{"formula": "Nb5Ga13", "sg": "Cmmm", "xc": "DFT-PBE", "volume per atom [Å3/atom]": 16.3, "experimental value": "volume 15.99 Å³/atom (diffraction)"}
{"formula": "ScInAlN₃", "sg": "P3m1, No. 156", "case": "+1% biaxial strain in the (0001) plane", "xc": "PET-OMat-S (machine-learned potential)", "volume per atom [Å3/atom]": 11.2}
{"formula": "Ti₂SiGe", "sg": "Pmmm, No. 47", "case": "at 10 GPa", "xc": "PET-MAD-S 1.6 (machine-learned potential)", "volume per atom [Å3/atom]": 14.1}
{"formula": "Al₃PAs₂", "sg": "Cm, No. 8", "xc": "PET-MAD-S 1.6+D3(BJ) (machine-learned potential)", "volume per atom [Å3/atom]": 21.8}
{"formula": "Hg₂SeTe", "sg": "R3m, No. 160", "case": "at 3 GPa", "xc": "Stillinger-Weber (force field)", "volume per atom [Å3/atom]": 29.0}
{"formula": "Ta₄NBr", "sg": "P4mm, No. 99", "xc": "DFT-PBE", "volume per atom [Å3/atom]": 17.1}
{"formula": "Ag₄SnSe₂S₂", "sg": "P4̄2₁m, No. 113", "xc": "DFT-PBEsol", "volume per atom [Å3/atom]": 22.4}
{"formula": "In2AlN3", "sg": "P-3m1", "case": "-2.4% uniaxial strain along [11-20]", "xc": "MACE-MPA-0 (machine-learned potential)", "volume per atom [Å3/atom]": 11.4}
{"formula": "V₂TaWC₄", "sg": "C2/m, No. 12", "xc": "PET-OMat-S (machine-learned potential)", "volume per atom [Å3/atom]": 10.0}
{"formula": "In₃Ga", "sg": "Cmmm, No. 65", "case": "at 3 GPa", "xc": "DFT (LDA)", "volume per atom [Å3/atom]": 21.9}
{"formula": "elpasolite Cs₂NaSbCl₆", "xc": "DFT-PBEsol", "volume per atom [Å3/atom]": 30.7}
{"formula": "PbSiGe₆", "sg": "Amm2, No. 38", "case": "-0.8% uniaxial strain along [010]", "xc": "DFT-PBE", "volume per atom [Å3/atom]": 25.5}
{"formula": "rock-salt germanium(II) selenide", "sg": "Fm3̄m, No. 225", "xc": "LDA+SOC", "volume per atom [Å3/atom]": 21.1, "experimental value": "GeSe (Pnma): volume 22.91 Å³/atom (diffraction)"}
{"formula": "hexagonal close-packed elemental lithium", "xc": "MEAM (force field)", "volume per atom [Å3/atom]": 21.3, "experimental value": "volume 21.34 Å³/atom (78 K, diffraction)"}
{"formula": "Pt6GeSi2", "sg": "P-6", "xc": "DFT-r2SCAN", "volume per atom [Å3/atom]": 14.9}
{"formula": "alpha-plumbous fluoride", "sg": "Pnma, No. 62", "xc": "r2SCAN+SOC", "volume per atom [Å3/atom]": 16.0, "experimental value": "volume 16.01 Å³/atom (diffraction)"}
{"formula": "scandium orthoaluminate perovskite", "case": "+0.75% biaxial strain in the (010) plane", "xc": "rigid-ion Morse (force field)", "volume per atom [Å3/atom]": 9.6, "experimental value": "unstrained ScAlO3 (Pnma): volume 9.30 Å³/atom (diffraction)"}
{"formula": "WCu", "sg": "R-3m", "xc": "DFT-PBEsol", "volume per atom [Å3/atom]": 13.9}
{"formula": "MoSiC₂", "sg": "P6₃mc, No. 186", "case": "-1% biaxial strain in the (10-10) plane", "xc": "PET-OMat-S (machine-learned potential)", "volume per atom [Å3/atom]": 11.5}
{"formula": "GaAl₂", "sg": "P3̄m1, No. 164", "case": "+2.4% biaxial strain in the (0001) plane", "xc": "DFT (LDA)", "remark": "doubtful: the k-mesh, or the interpolation on it, may be too coarse", "volume per atom [Å3/atom]": 16.3}
{"formula": "ZrVC₂", "sg": "P4/mmm, No. 123", "xc": "RPBE", "volume per atom [Å3/atom]": 11.3}
{"formula": "Sr₂ZrSnO₆", "sg": "C2/m, No. 12", "case": "+0.75% biaxial strain in the (001) plane", "xc": "SevenNet-0 (machine-learned potential)", "volume per atom [Å3/atom]": 14.2}
{"formula": "B2 ruthenium monoaluminide", "xc": "DFT (LDA)", "volume per atom [Å3/atom]": 12.9, "experimental value": "volume 13.39 Å³/atom (diffraction)"}
{"formula": "Sr₄As₂O", "sg": "I4/mmm, No. 139", "xc": "DFT-PBE", "volume per atom [Å3/atom]": 28.0}
{"formula": "HfTi2Nb2N5", "sg": "R3m", "case": "+2% uniaxial strain along [0001]", "xc": "MACE-MPA-0 (machine-learned potential)", "volume per atom [Å3/atom]": 10.6}
{"formula": "Sc2GaAl2N5", "sg": "C2/m", "xc": "DFT-PBE", "volume per atom [Å3/atom]": 10.0}
{"formula": "In₄NPAs₂", "sg": "Pm, No. 6", "case": "+1.2% uniaxial strain along [010]", "xc": "PET-OMAD-S (machine-learned potential)", "volume per atom [Å3/atom]": 24.0}
{"formula": "Ga5P4As", "sg": "R3m", "case": "at 2 GPa", "xc": "GFN1-xTB (tight binding)", "volume per atom [Å3/atom]": 22.1}
{"formula": "Co₂PAsSe₆", "sg": "Cm, No. 8", "xc": "rev-vdW-DF2", "volume per atom [Å3/atom]": 20.9}
{"formula": "Ta₂Ti₂CN₃", "sg": "Cm, No. 8", "xc": "DFT-PBEsol", "volume per atom [Å3/atom]": 11.8}
{"formula": "cubic barium zirconium oxide", "sg": "Pm3̄m, No. 221", "case": "+3% biaxial strain in the (001) plane", "xc": "DFT-PBE", "volume per atom [Å3/atom]": 15.9, "experimental value": "unstrained BaZrO3 (Pm-3m): volume 14.73 Å³/atom (diffraction)"}
{"formula": "Ba₃SrSi₈", "sg": "R32, No. 155", "case": "+1.6% biaxial strain in the (11-20) plane", "xc": "PET-OMat-S (machine-learned potential)", "volume per atom [Å3/atom]": 25.8}